DFT results

3R-WS2 (R3m, #160) by DFT (LDA) -> calculated band gap 0.8 eV [measured: optical gap = 2.07 eV (3R)]
AlLuSc2O6 (P-6m2, #187) by vdW-DF-cx -> mean electron mass 0.58 electron masses
Al2Co2Ti (I4mm, #107), uniaxial strain ∥ [100]: -2% by DFT-PBEsol -> lattice constant c 16.05 Å, density 5.900 g/cm³, mean distance to the nearest neighbour 2.458 Å, shortest distance from Ti to its first shell of neighbours 2.504 Å, longest distance from Ti to its first shell of neighbours 3.044 Å, mean transverse strain 0.702 %
zinc-blende SiGe (F-43m) by DFT-HSE06 -> calculated band gap 1.2 eV [measured: Si0.5Ge0.5 (alloy, amorphous): optical gap = 1.45 eV (film, hydrogenated a-Si,Ge:H, about 50 at.% Ge, glow discharge, Tauc plot)]
TaGaSr2O6 (Fm-3m, #225), biaxially strained by +1% in the (110) plane by PET-OMat-S (machine-learned potential) -> lowest optical phonon at the zone centre (negative if imaginary) -104.8 cm⁻¹
RuAl2BaO6 (P21/m, #11) by MACE-MPA-0 (machine-learned potential) -> volume 15 Å³ per atom
Ga2InScO6 (R3, #146), uniaxial strain ∥ [1-100]: +2% by DFT-PBEsol -> lattice constant a 5.288 Å, lattice constant c 13.72 Å, density 6.013 g/cm³, mean distance to the nearest neighbour 1.970 Å, shortest distance from In to its first shell of neighbours 2.106 Å, longest distance from In to its first shell of neighbours 2.275 Å
Pt3TaS6Te2 (P-6m2, #187) by DFT (LDA) -> calculated band gap 0.0 eV
AgCu (Pm-3m, #221) by PET-OMat-S (machine-learned potential) (remark: without LO-TO splitting) -> top optical phonon 183 cm⁻¹
FeYO3 (P63/mmc, #194), spins antiparallel between neighbouring (0001) planes by DFT-r2SCAN -> net moment 0.0 μB per atom
VMo2WTe8 (Pm, #6), biaxially strained by -1.2% in the (001) plane by PBE+D3(BJ) -> volume 24 Å³ per atom
ZrHfMg2O6 (I4/m, #87) by SevenNet-0 (machine-learned potential) (remark: without LO-TO splitting) -> top optical phonon 895 cm⁻¹
ordered Ta0.5Nb0.5N (P-6, #174) by DFT-PBE -> density of states within about 0.4 eV of the Fermi level 0.126 states/eV per atom
ordered In0.5Ga0.5S, two-dimensional crystal, same cell size and shape as InGaSe2 by PBE0@PBE (remark: doubtful) -> electron affinity 4.5 eV
ordered Cd0.5Hg0.5Cl2 (C2/m, #12) by PBE+D3(BJ) (remark: without LO-TO splitting) -> top optical phonon 218 cm⁻¹
CoCr3As4 (P2/m, #10) by DFT-PBEsol -> volume 15 Å³ per atom
Al5InN6 (Cm, #8) by mBJ (remark: doubtful) -> hole mass (harmonic mean over directions) 1.429 m_e
Mo2W2SeTe7 (P3m1, #156) by GLLB-SC (remark: doubtful) -> hole mass (harmonic mean over directions) 0.651 m_e
ZnTe (P63mc, #186), uniaxial strain ∥ [0001]: +1% by PET-MAD-S 1.6 (machine-learned potential) -> volume 29 Å³ per atom [measured: unstrained ZnTe (F-43m): volume = 28.22 Å³/atom (diffraction)]
Sc3NSe3 (P-62m), +1.5% uniaxial strain along [11-20] by DFT-PBEsol -> density of states within about 0.2 eV of the Fermi level 0.064 states/eV per atom, energy relative to the unstrained cell 1.318 meV/atom, uniaxial stress, positive in tension 1.581 GPa
FeMgF4 (Cmmm, #65), -2.25% strain along the [001] axis, no transverse cell relaxation by rSCAN -> net moment 0.7 μB per atom
L10 FeNi (P4/mmm), at 10 GPa by AM05 -> volume 10 Å³ per atom [measured: FeNi (P4/mmm) at ambient pressure: volume = 11.49 Å³/atom (diffraction)]
Ga3ScO6 (Cm, #8), biaxially strained by +0.8% in the (001) plane by GFN1-xTB (tight binding) -> energy relative to the unstrained cell 0.980 meV/atom, mean in-plane stress, positive in tension 1.906 GPa
TiBaS2H2 (Pmm2, #25) by GLLB-SC -> hole mass (harmonic mean over directions) 0.376 m_e
β-Sn3N4 by DFT-PBEsol -> lowest optical phonon at the zone centre (negative if imaginary) 35.50 cm⁻¹
ordered Ge0.25Si0.75 (P3m1, #156), biaxially strained by -2.4% in the (0001) plane by GFN1-xTB (tight binding) -> volume 22 Å³ per atom
alpha-Sn (Fd-3m, #227) by DFT (LDA) -> volume 34 Å³ per atom [measured: volume = 34.19 Å³/atom (diffraction)]
cubic AlLaO3 (Pm-3m, #221), biaxially strained by -2% in the (001) plane by optB86b-vdW -> volume 11 Å³ per atom [measured: unstrained AlLaO3 (Pm-3m): volume = 11.08 Å³/atom (diffraction)]
zinc-blende CdS (F-43m, #216), uniaxial strain ∥ [111]: +1% by DFT-PBE -> volume 26 Å³ per atom [measured: unstrained CdS (F-43m): volume = 24.81 Å³/atom (diffraction)]
BaSrHf2O6 (P4/mmm) by DFT-r2SCAN -> calculated smallest direct gap 4.454 eV
TiTaSiGe (Pmm2, #25), same cell size and shape as ZrTiSiGe by RPBE -> calculated band gap 0.0 eV
ordered ZnSe0.5Te0.5 (R3m, #160) by DFT-r2SCAN -> lowest optical phonon at the zone centre (negative if imaginary) 49.47 cm⁻¹